Calculated properties

crystal; space group; system; experiment; method; remark; result
CrCo3; Pm-3m; (111) surface, 8.0 Å film; -; PBEsol; doubtful; electron work function 5.2 eV
Ca1 F4 Mg1 (001); C2/c; film thickness 7.8 Å; -; HSE06; -; computed band-gap energy 8.0 eV
YCu7O12; Im-3; neutral O vacancy, 40-atom cell; -; PBEsol; -; DOS near EF (about ±0.4 eV) 0.457 states/eV per atom
Os2 Sm1 (101̄0); P6₃/mmc; film thickness 4.6 Å; -; PET-OMat-S (machine-learned potential); -; surface formation energy 1.7 J m-2
hexagonal boron nitride; -; isolated sheet, 5-layer stack; BN (cubic, F-43m): electron affinity -0.3 eV; LDA; -; CBM depth below vacuum 2.0 eV
Al2 Ca1 Te4 (100); I422; film thickness 4.0 Å; -; PBEsol; -; computed minimum direct energy gap 2.128 eV
Al1 Au6 Pd2 (100); C2/m; film thickness 21.1 Å; -; vdW-DF3-opt2; -; DOS near EF (about ±0.2 eV) 0.322 states/eV per atom
Ag1 Cu9; P4/mmm; -; -; r2SCAN; -; formation enthalpy 0.0 eV atom⁻¹
tau-MnAl; P4/mmm; W substituting for Mn, 1 in 16; -; r2SCAN; -; "lattice constant a 2.718 Å; lattice parameter c 3.702 Å; mean dopant-site bond length (CN = 12) 2.712 Å; volumetric strain based on volume per atom 2.085 %"
Cs2 S3 Te1 Y2 (112̄0); P3m1; film thickness 4.1 Å; -; HISS+SOC; -; computed minimum direct energy gap 3.440 eV
Ga2 S1 Te1; C2/m; isolated sheet, number of layers: 1; -; HSE06+D3; -; electron effective mass 0.21 mₑ
Si3 Sr1 Zn4; P4/mmm; neutral point defect Si_Zn, 32-atom cell, μi = μi(pure element); -; r2SCAN; -; formation energy 1.0 eV
YSc2Hf3C3N3; Cm; -; -; HSE06; -; computed band-gap energy 0.0 eV
Cd1 Hg1 S2; Pmc2₁; point defect Te_S (site 2 of 2), 1/16 substitution; -; MACE-MPA-0+D3(BJ) (machine-learned potential); -; energy of substitution 0.6 eV
Nb2WMoS8; Pm; Bi substituting for Nb (site 1 of 2), 1 in 4; -; OFR2; -; DOS near EF (about ±0.4 eV) 0.381 states/eV per atom
gamma-molybdenum monocarbide; P6̄m2; point defect In_Mo, 1/18 substitution; -; r2SCAN; -; DOS near EF (about ±0.4 eV) 0.275 states/eV per atom
Bi1 C1 Y3 (101̄0); P6₃/mmc; film thickness 17.5 Å; -; r2SCAN; -; "average nearest-neighbor distance 2.603 Å; film thickness measured between the outermost atomic centers 15.56 Å; minimum atomic pair distance r_min 2.392 Å"
M-type gadolinium tantalate; C2/c; -; -; PBEsol+U; -; maximum atom-resolved spin moment 6.847 μ_B
iron monoaluminide (FeAl); Imma; -; FeAl (Pm-3m): volume 12.32 Å³/atom (diffraction); PBEsol; -; cell volume per atom 12 Å3/atom
Ga1 In1 La1 Y1 (110); P4mm; film thickness 5.2 Å; -; r2SCAN+SOC; -; surface formation energy 0.9 J m-2
RbClF; I4/mmm; -; -; MS-PBEl; doubtful; harmonic mean of the directional hole effective masses 4.893 mₑ
Al3 Ni1 Pt2; P4̄m2; point defect Ga_Pt, 1/8 substitution; -; PBEsol; -; DOS near EF (about ±0.4 eV) 0.535 states/eV per atom
Al1 In1 N4 Sc2 (110); P4/mmm; film thickness 6.7 Å; -; HSE12; -; CBM depth below vacuum 2.9 eV
MnFe2Ni2; P4/mmm; Cr substituting for Fe (next to 4 Fe, 4 Mn and 4 Ni), 25% Cr; -; rSCAN; doubtful; "DOS near EF (about ±0.4 eV) 0.777 states/eV per atom; spin polarisation near the Fermi level -36.18 %; cell spin magnetic moment 16.79 μ_B; maximum atom-resolved spin moment 3.620 μ_B"
MgTe; Pmmn; (010) surface, 21.0 Å film; -; LAK; -; valence band maximum below the vacuum level 6.0 eV
In3GaO6; R-3; Zn substituting for Ga (site 2 of 2), 1 in 4; -; HSE06; doubtful: it includes the strain energy of another functional's geometry; energy of substitution 3.8 eV
La4 O12 Ti3; R3̄; point defect Sn_La (6-fold site), 1/8 substitution; -; optPBE-vdW; -; "cell spin magnetic moment 1 μ_B; maximum atom-resolved spin moment 0.308 μ_B"
Au1 Cd1 Rb1 S2 (001); Pcca; film thickness 3.5 Å; -; vdW-DF3-opt1; -; CBM depth below vacuum 3.4 eV
Pt2 Rh1 Sc1; P4/mmm; point defect Mg_Sc, 1/8 substitution; -; r2SCAN+SOC; -; DOS near EF (about ±0.4 eV) 0.759 states/eV per atom
Hf3 N4 Ti1; P4/mmm; point defect C_N (next to 2 Hf and 4 Ti), 1/16 substitution; -; r2SCAN; -; "lattice constant a 3.164 Å; lattice parameter c 8.963 Å; mean dopant-site bond length (CN = 6) 2.152 Å; volumetric strain based on volume per atom 0.472 %"
Al2 As3 Ga1; Cmc2₁; neutral point defect V_As (next to 3 Al and 1 Ga), 72-atom cell, μi = μi(pure element); -; HSE06; doubtful: it includes the strain energy of another functional's geometry; formation energy 4.3 eV
Cd3ZnS4; Amm2; neutral Zn-on-Cd antisite (site 1 of 2), 32-atom cell, from the pure elements; -; PBEsol; -; formation energy -0.3 eV